Simulation summary

Formula	Space group	Case	experiment	Method	Remark	Result
L21 InZrAu2(110)	-	-	-	r²SCAN+rVV10	-	work function 4.63 eV
RuKP	P4/nmm	-	-	r²SCAN	-	net magnetic moment μ 0.00 Bohr magnetons per atom
Ir2InO6	P2_1/m	Zn interstitial	-	r²SCAN	-	V(host + one Zn atom) − V(host) 9.4 Å³; total magnetic moment of the cell with one extra Zn atom relative to the pristine cell 0.69 Bohr magnetons
TbKSe4	P4/nbm	-	-	r²SCAN+rVV10	-	V/N 26.5 Å^3/atom
Lu3Ni2Ga4	Pnma	-	-	r²SCAN	-	compression modulus 101 GPa
BaZrB2O6	R-3c	-	-	HISS	-	band gap calculated with HISS 6.99 eV; computed Eg^dir − Eg (HISS) 0.00 eV
Zr5Ge3(0001)	P6_3/mcm	-	-	r²SCAN	-	E_ads(H) from r2SCAN -1.64 eV
wolframite-type GaTaO4	P2/c	-	band gap = 4.61 eV (powder, diffuse reflectance)	DD-r²SCANH with spin-orbit coupling	-	computed band-gap energy 6.02 eV
In6S7	P21/m	-	-	r²SCAN	-	r2SCAN-calculated ε_inf 8.76
PdSr2Na	C2/m	-	-	r²SCAN	-	V/N 37.3 Å^3/atom
AgPd5P(112)	P4/mmm	-	-	r²SCAN	-	surface energy γ 1.30 J m-2
L12 ScAl3	Pm-3m	(221) surface	-	r²SCAN+rVV10	-	surface energy γ 1.67 J m-2
BiNiHf	F-43m	-	-	r²SCAN	-	weighted surface energy of the Wulff shape 0.863 J m-2; ECS flatness 1; elongation of the equilibrium crystal shape 1; sphericity of the Wulff shape 0.97; formation energy at a particle size of 5 nm -0.102 eV atom⁻¹
Sb5Se(011)	Imm2	-	-	r²SCAN+rVV10	-	surface energy γ 0.38 J m-2
Ag8Hg4CoGe3O16	C2	-	-	r²SCAN	-	maximum local magnetic moment 2.85 Bohr magnetons; net magnetization 0.00 T; magnetic energy difference ΔE = E_other − EFM (lowest-energy other order) -20 meV per magnetic atom
Au2La4O	Fd-3m	-	-	r²SCAN+rVV10	-	ρ 9.05 g cm⁻³; energy above the lowest-energy combination of other phases 37 meV atom⁻¹; E_coh 5.28 eV atom⁻¹; density of states at the Fermi energy 0.68 per eV per atom
Al2SbAs	I-42d	Ti on Al's site	-	the study of a defect (r²SCAN+rVV10, against HSE06's band edges)	-	defect formation energy E_f (EF at midgap, most favorable chemical potentials) 1.79 eV
IrBaGe3	I4mm	-	-	r²SCAN	-	compression modulus 90 GPa
MoBa3N3	P6_3/m	-	-	r²SCAN	-	net magnetic moment μ 0.00 Bohr magnetons per atom
Ag3AsSe4	Pmn2_1	-	-	r²SCAN+rVV10	-	V/N 24.6 Å^3/atom
HgNO2	P2_1/c	temperature: 300, doping: 20	-	r²SCAN's bands with HSE06's correction to the gap (with spin-orbit coupling)	-	computed band gap with SOC (negative for band overlap) 3.19 eV
GaZr2N	P6_3/mmc	-	-	HSE06	-	computed band-gap energy 0.00 eV
TiCaO3	R-3	-	TiCaO3 (orthorhombic perovskite, Pnma): smallest direct gap = 3.5 eV (Gamma-Gamma, approximate)	HSE06	-	computed smallest direct band-gap energy Eg,dir 5.44 eV
Pd2ThBaP2(0001)	P6_3/mmc	-	-	r²SCAN	on (0001), with the saddle 0.70 eV below the gas	dissociative adsorption barrier of gas-phase H2S (r2SCAN) 0.00 eV